Ca2 Pd9 Sn3 (space group #63) was studied in r2SCAN, where its states at Fermi level with spin-orbit coupling equals 0.42 per eV per atom.

In experiments on Ge5 Ru3 Sm2 (P4/mnc), the volume is 17.42 Å³/atom (298 K, diffraction). Ge5 Ru3 Sm2 (space group #72) was studied in r2SCAN, where its volume equals 17.9 Å³ per atom.

Mg1 Pd3 Sb4 Sr2 (space group #115) was studied in HSE06, where its calculated band gap with spin-orbit coupling equals 0.00 eV.

SnTaO3 (space group C2) was studied in r2SCAN, where its states at the Fermi level equals 0.009 per eV per atom.